DFT results

When Sc3GaC (Pm-3m) is calculated with RPBE, the bulk modulus is 94 GPa.
When FePtNi6 (P4/mmm) is calculated with RPBE, the net magnetic moment is 0.8 μB per atom.
We ran DFT (LDA) on wurtzite Si0.5Ge0.5 (P63mc, #186) (under uniaxial strain of -0.75% in the [1-100] direction) (remark: without LO-TO splitting) and found that its highest zone-center phonon frequency is 416 cm⁻¹. Experiment gives Si0.5Ge0.5 (diamond-type random alloy, Fd-3m) a highest zone-centre phonon of 490 cm⁻¹ (film, 300 K, Raman scattering).
When GeS (R3m, #160) (ε_biax = +1.5% in the (0001) plane) is calculated with AM05, the computed smallest direct gap is 0.300 eV. Experimentally, unstrained GeS (Pnma) has a smallest direct gap of 1.7 eV (single crystal, 20 K, photoreflectance).
When ordered Mg0.5Zn0.5Al2O4 (F-43m, #216) (ε_biax = +2.25% in the (001) plane) is calculated with rigid-ion Morse (force field), the volume is 9 Å³ per atom.
We ran DFT (r2SCAN) on TlScSe2 (R-3m) (remark: doubtful) and found that its mean electron effective mass is 0.89 electron masses.
We ran MACE-MPA-0 (machine-learned potential) on MnFeTi2O6 (R3) (remark: not the ground state) and found that its elastic constant C44 is 20.93 GPa, its Poisson's ratio (Hill average) is 0.402, its longitudinal speed of sound in a polycrystal is 6.323 km/s, its transverse speed of sound in a polycrystal is 2.565 km/s and its elastic Debye temperature is 386.0 K.
When NaCl-type AgI is calculated with GW (G0W0 from PBE), the computed band gap is 1.7 eV. In experiments on AgI (phase not stated), the band gap is 2.8 eV (298 K).
We ran DFT (PBEsol) on LiAgF3 (R3c) and found that its density of states within about 0.2 eV of the Fermi level is 0.496 states/eV per atom.
When CaZnO2 (P3m1) (-4.5% biaxial strain in the (11-20) plane) is calculated with GW (G0W0 from PBEsol), the computed smallest direct gap is 3.064 eV.
We ran TPSS on Ga3B2N5 (I-4m2) and found that its volume is 9 Å³ per atom.
We ran PET-MAD-S 1.6+D3(BJ) (machine-learned potential) on CuAu-ordered GaAlN2 (P-4m2) and found that its volume is 11 Å³ per atom.
We ran DFT (PBEsol) on a 2D slab of ordered InSe0.5S0.5 (in-plane uniaxial ε = +4%, ⊥ shortest lattice translation, other dimensions kept constant) and found that its lowest optical phonon at the zone centre (negative if imaginary) is 38.29 cm⁻¹.
When YGaN2 (P3m1) (on the lattice of InGaN2) is calculated with GW (G0W0 from PBEsol), the computed smallest direct gap is 2.533 eV.
We ran DFT (PBEsol) on AsKO4Tl2 (I-42m, #121) (remark: without LO-TO splitting) and found that its highest zone-center phonon frequency is 747 cm⁻¹.
We ran PBE+U on Fe5HfLa3O14 (P321, #150) and found that its volume is 14 Å³ per atom.
We ran SCAN on Nb3Sn (Pm-3m) (remark: doubtful) and found that its mean Fermi velocity is 3.071 10⁵ m/s.
When MoNiSi4 (R-3m) is calculated with MACE-MPA-0 (machine-learned potential) (remark: doubtful: it relaxed to a cell whose proportions differ from the given one's by over 8%), the formation energy is -0.2 eV per atom.
When AgCo6Ni (P-6m2, #187) is calculated with DFT (r2SCAN), the volume is 12 Å³ per atom.
We ran DFT (PBEsol) on As5Ta3 (Pmmm, #47) (pressurized to 8 GPa) and found that its density of states within about 0.2 eV of the Fermi level is 0.528 states/eV per atom.
When ClF3Sr2 (R3m, #160) is calculated with SevenNet-0 (machine-learned potential), the formation energy is -3.5 eV per atom.
When PtSn (Pm-3m, #221) is calculated with DFT (LDA), the volume is 18 Å³ per atom. In experiments on PtSn (P63/mmc), the volume is 19.78 Å³/atom (diffraction).
When ClIn (I4/mmm, #139) is calculated with r2SCAN+rVV10, the computed smallest direct gap is 1.881 eV.
When a 2D slab of ordered InTe0.5Se0.5 is calculated with PET-MAD-S 1.6 (machine-learned potential), the mean in-plane Young's modulus of the sheet is 45.56 N/m.
We ran DFT (LDA) on PtSe4Sn (P-3m1, #164) and found that its density of states within about 0.2 eV of the Fermi level is 0.118 states/eV per atom.
When InGaSe2 (P3m1) (+1.5% uniaxial strain along [11-20]) is calculated with r2SCAN+rVV10, the mean electron effective mass is 0.10 electron masses.
When HfO4Sn (Cmmm, #65) is calculated with DFT (PBEsol) (remark: without LO-TO splitting), the highest zone-center phonon frequency is 762 cm⁻¹.
When Heusler ScCu2In (Fm-3m) is calculated with DFT (PBE), the elastic constant C44 is 69.83 GPa, the Drude plasma energy (mean over directions) is 4.828 eV, the resistivity times mean free path, ρλ (mean over directions) is 13.35 10⁻¹⁶ Ω m², the Poisson's ratio (Hill average) is 0.299, the longitudinal speed of sound in a polycrystal is 4.664 km/s and the transverse speed of sound in a polycrystal is 2.499 km/s.
When AgAu (P63/mmc, #194) is calculated with PET-MAD-S 1.6 (machine-learned potential), the volume is 21 Å³ per atom.
We ran PBE+U on CoF7Li2Sc (Imma, #74) and found that its net magnetic moment is 0.0 μB per atom.
When tetragonal OPb is calculated with DFT (LDA), the volume is 19 Å³ per atom. In experiments on OPb (P4/nmm), the volume is 19.67 Å³/atom (182 K, diffraction).
We ran optB88-vdW on Se4VY (P-6m2, #187) (at the lattice parameters of BiVSe4) and found that its spin polarisation near the Fermi level is 5.05 % and its largest spin moment on one atom is 1.177 μB.